DFT results

compound & space group & case & theory & remark & result & experiment \\
\hline
MgAgAs-type LuNiSb & - & at 2 GPa & PET-OMAD-S (machine-learned potential) & - & longitudinal speed of sound in a polycrystal 4.196 km/s; transverse speed of sound in a polycrystal 2.358 km/s; elastic Debye temperature 290.1 K & LuNiSb (F-43m) at ambient pressure: longitudinal speed of sound = 4.5 km/s (polycrystal, 295 K, ultrasonic pulse measurement), transverse speed of sound = 2.585 km/s (polycrystal, 295 K, ultrasonic pulse measurement) \\
monoclinic BiO2 & #15 & - & BEEF-vdW & - & formation energy -1.07 eV per atom & - \\
orthorhombic CaZr2TeO8 & #65 & - & HSEsol & - & volume 12.5 Å³ per atom & - \\
trigonal YInSe3 & #156 & - & r²SCAN+rVV10 & - & hole mass (harmonic mean over directions) 0.559 m_e & - \\
tetragonal In2Te5 & #87 & -3% biaxial strain in the (001) plane & HSE06 & - & lowest optical phonon at the zone centre (negative if imaginary) 44.57 cm⁻¹ & - \\
CaInPd2 & P4/mmm & - & TPSS & - & density of states within about 0.4 eV of the Fermi level 0.356 states/eV per atom; energy of mixing from CaPd and InPd in the Pm-3m structure -46.74 meV/atom & - \\
monoclinic Rb2ZrCl2I4 & #12 & +0.5% biaxial strain in the (001) plane & HSE06 & - & lattice constant a 13.26 Å; lattice constant b 8.315 Å; lattice constant c 6.726 Å; density 3.823 g/cm³; mean distance to the nearest neighbour 2.879 Å; shortest distance from Zr to its first shell of neighbours 2.435 Å & - \\
trigonal Ta2Nb2CN & #156 & +1% biaxial strain in the (0001) plane & r²SCAN+SOC & - & volume 13.9 Å³ per atom & - \\
tetragonal RhGa2 & #140 & - & PET-OMAD-S (machine-learned potential) & - & elastic constant C44 46.05 GPa; Poisson's ratio (Hill average) 0.327 & - \\
Ga2AlNP2 & Imm2 & at 8 GPa & r²SCAN & - & lattice constant a 3.554 Å; lattice constant b 3.600 Å; lattice constant c 14.69 Å; density 4.285 g/cm³; mean distance to the nearest neighbour 2.119 Å; shortest distance from P to its first shell of neighbours 2.251 Å & - \\
cubic NbNi3 & #223 & - & rev-vdW-DF2 & - & formation energy -0.26 eV per atom & NbNi3 (δ): formation enthalpy = -130 kJ/mol \\
monoclinic AlGaS2Se & #8 & - & SevenNet-0+D3(BJ) (machine-learned potential) & - & highest zone-centre vibration of the computed cell 396.1 cm⁻¹ & - \\
rhombohedral La2Sc2AlN5 & #160 & - & BEEF-vdW & - & volume 13.6 Å³ per atom & - \\
Ni2In & Fd-3m & - & SevenNet-l3i5 (machine-learned potential) & - & longitudinal speed of sound in a polycrystal 4.484 km/s; transverse speed of sound in a polycrystal 1.882 km/s; elastic Debye temperature 262.5 K & - \\
BaMgO2 & P3121 & - & r²SCAN & - & static dielectric constant 12.2 & - \\
BaAgZn2Ga & Imm2 & at 4 GPa & vdW-DF2 & - & density of states within about 0.2 eV of the Fermi level 0.540 states/eV per atom & - \\
γ-TaNO & - & +2.4% biaxial strain in the (100) plane, other dimensions held & r²SCAN & - & calculated smallest direct gap 2.614 eV & unstrained TaNO (C2/m): smallest direct gap = 2.59 eV (powder, optical) \\
monoclinic ordered AgBr0.5I0.75Cl0.75 & #8 & - & LDA & doubtful: it includes the strain energy of another functional's geometry & energy of mixing from Ag2BrCl3 and Ag2BrI3 in the Pm structure -3.098 meV/atom & - \\
cubic ordered Ta0.25Nb0.75C & #221 & - & PBEsol+DMFT & - & largest lasting moment of a d shell in the paramagnet 0.029 μB; largest instantaneous moment of a d shell 1.652 μB; mass enhancement of the quasiparticles 1.047 & - \\
tetragonal WCoCuAl & #99 & - & r²SCAN & - & electron-phonon coupling constant λ 0.245; electrons' mean free path at 300 K 9.675 nm & - \\
orthorhombic Ti2In & #63 & - & HSEsol & - & density of states within about 0.2 eV of the Fermi level 0.500 states/eV per atom & - \\
TlSeO3F & P21/m & - & HSE06 & - & hole mass (harmonic mean over directions) 1.489 m_e; highest zone-centre vibration of the computed cell 860.7 cm⁻¹ & - \\
hexagonal Zr3Ag3Cu2 & #189 & - & EAM (force field) & doubtful: it relaxed to a cell whose proportions differ from the given one's by over 8% & elastic constant C44 52.86 GPa; Poisson's ratio (Hill average) 0.376; longitudinal speed of sound in a polycrystal 4.456 km/s; transverse speed of sound in a polycrystal 1.984 km/s; elastic Debye temperature 254.5 K & - \\
LuIn2Al & P4/mmm & - & PET-OMAD-S (machine-learned potential) & - & lowest optical phonon at the zone centre (negative if imaginary) 82.82 cm⁻¹ & - \\
monoclinic Eu4PtPd & #12 & - & r²SCAN & - & net magnetic moment 4.75 μB per atom & - \\
tetragonal Sc3Au2Rh & #123 & - & mBEEF & - & density of states within about 0.2 eV of the Fermi level 0.629 states/eV per atom & - \\
rhombohedral ordered GaP0.4As0.4Sb0.2 & #160 & at 1.5 GPa & r²SCANh & - & calculated band gap 0.75 eV & - \\
monoclinic ordered Hf0.5Zr0.5Au2CuZn2 & #12 & - & r²SCAN & - & volume 16.3 Å³ per atom & - \\
tetragonal RbKNaTaSe4 & #82 & - & PBEsol & - & formation energy -1.01 eV per atom & - \\
rhombohedral ordered Hg0.8Zn0.2S0.8Se0.2 & #160 & - & r²SCAN & doubtful: the gap is so narrow that the bands may be crossed or inverted & calculated band gap 0.07 eV & - \\
monoclinic LiCdAlTe3 & #8 & - & MACE-MPA-0 (machine-learned potential) & - & lowest optical phonon at the zone centre (negative if imaginary) 39.01 cm⁻¹ & - \\
orthorhombic Ag5Cu & #47 & - & EAM (force field) & - & volume 16.4 Å³ per atom & - \\